We ran AM05 on hexagonal MoN2Zn [P63mc] (remark: doubtful: it includes the strain energy of another functional's geometry) and found that its E_f is -0.56 eV atom⁻¹.
We ran HSEsol on tetragonal AlCuSc4Te8 [P-42m] (at the lattice parameters of CuIn4AlTe8) and found that its computed smallest valence-to-conduction band gap at the same k-point is 1.645 eV.
When SnPbCd2SeTe3 [Pm] is calculated with DFT (PBEsol) (remark: doubtful), the low-frequency dielectric constant is 21.1.
We ran HSE06+D3 on rhombohedral zirconium(IV) selenide (ZrSe2) [R-3m] ((0001)-plane biaxial strain: +1.5%, cell clamped out of plane) and found that its computed band-gap energy is 1.15 eV. When unstrained ZrSe2 (P-3m1) is measured, the band gap is 1.2 eV.
We ran r²SCAN+rVV10 on spinel cadmium indium oxide [Fd-3m] (biaxial ε_∥ = -2.4%, (111) plane) and found that its cell volume per atom is 13.4 Å³ per atom. Measurements on unstrained CdIn2O4 (Fd-3m) find a volume of 13.75 Å³/atom (diffraction).
We ran DFT-LDA on cubic GeZr3 [Pm-3m] and found that its average DOS within approximately ±0.2 eV of the Fermi level is 1.179 states/eV per atom and its mean Fermi velocity ⟨v_F⟩ is 3.476 10⁵ m/s.
We ran HSE06 hybrid DFT on Nb4Co3Ir [I4/mmm] (-1.5% uniaxial strain along [110]) and found that its minimum optical phonon frequency ω_min at the Γ point (imaginary modes negative) is -29.56 cm⁻¹.
When monoclinic Al2InP2Sb [Cm] (under uniaxial strain of +2.4% in the [100] direction, other dimensions fixed) is calculated with MN15-L, the computed band-gap energy is 1.26 eV.
When monoclinic Ag5Ba2BiS3Se3 [Cm] is calculated with PET-MAD-S 1.6+D3(BJ) (machine-learned potential), the E_f is -0.90 eV atom⁻¹.
We ran HSE06 hybrid DFT on NbMn4Pb [F-43m] and found that its cell volume per atom is 18.7 Å³ per atom.
When Sr2AuAs [R3m] is calculated with DFT (PBEsol), the cell volume per atom is 31.7 Å³ per atom.
We ran PET-MAD-S 1.6 (machine-learned potential) on tetragonal Ca2CuInS4 [I-42m] (remark: without LO-TO splitting) and found that its top zone-centre optical mode is 303 cm⁻¹.
We ran HSE06 hybrid DFT on triclinic As2BeMgP2Sn2 [P1] and found that its computed band-gap energy is 1.56 eV.
We ran r2SCAN meta-GGA on monoclinic HgMg2SeTe3Zn [Cm] and found that its E_f is -0.75 eV atom⁻¹.
We ran WC on cubic HfMgPt2 [Fm-3m] and found that its average DOS within approximately ±0.2 eV of the Fermi level is 0.472 states/eV per atom and its mean Fermi velocity ⟨v_F⟩ is 7.901 10⁵ m/s.
When CdZnAl3InO8 [Cm] is calculated with DFT (PBEsol), the cell volume per atom is 10.9 Å³ per atom.